DFT results

tetragonal lead sulfide PbS₂ (P4₂/mnm)
functional: PET-OMat-S (machine-learned potential)
volume per atom: 27.6 Å³ per atom

monoclinic InGeS₃ (C2/m), biaxial ε_∥ = -3%, (001) plane
functional: rVV10
volume per atom: 23.7 Å³ per atom

BaMgHg2Al2 (P-3m1)
functional: DFT (PBEsol)
volume per atom: 24.3 Å³ per atom

orthorhombic GeSn₃O₈ (Pmmm)
functional: r2SCAN meta-GGA
volume per atom: 11.5 Å³ per atom

V6AgNi (Pm-3)
functional: DFT-LDA
volume per atom: 12.7 Å³ per atom

monoclinic NaAgGe₂H₆ (Pm)
functional: DFT-LDA
volume per atom: 12.7 Å³ per atom

HfWCS (P-6m2)
functional: r2SCAN+SOC
volume per atom: 13.9 Å³ per atom

tetragonal Si₃C (P4̄m2), biaxial ε_∥ = +1.6%, (001) plane
functional: Tersoff (force field)
remark: doubtful: it relaxed to a cell whose proportions differ from the given one's by over 8%
volume per atom: 14.5 Å³ per atom

tetragonal platinum silicide Pt₂Si (I4/mmm)
functional: r2SCAN+SOC
volume per atom: 15.4 Å³ per atom
measured: volume 15.49 Å³/atom (diffraction)

LaGaAl3 (I4mm)
functional: r2SCAN+SOC
volume per atom: 20.7 Å³ per atom

HfRu2As2 (I4/mmm)
functional: HSE06 hybrid DFT
volume per atom: 16.1 Å³ per atom

orthorhombic molybdenum tantalum niobium carbide Mo₂TaNbC₄ (Pmmm)
functional: BEEF-vdW
volume per atom: 10.9 Å³ per atom

cubic indium manganese zinc fluoride In₂MnZnF₆ (Fm3̄m), biaxial ε_∥ = -1%, (110) plane
functional: MACE-MPA-0 (machine-learned potential)
volume per atom: 15.4 Å³ per atom

Ta2O5 (Cmmm)
functional: r2SCAN meta-GGA
volume per atom: 13.8 Å³ per atom
measured: Ta2O5 (Pmmm): volume 12.73 Å³/atom (diffraction)

tetragonal rubidium magnesium thallium fluoride RbMgTlF₄ (I4mm), biaxial ε_∥ = +1.2%, (001) plane
functional: r2SCAN meta-GGA
volume per atom: 16.5 Å³ per atom

Cu3Au-type VPt₃
functional: r2SCAN meta-GGA
volume per atom: 14.8 Å³ per atom
measured: volume 14.59 Å³/atom (diffraction)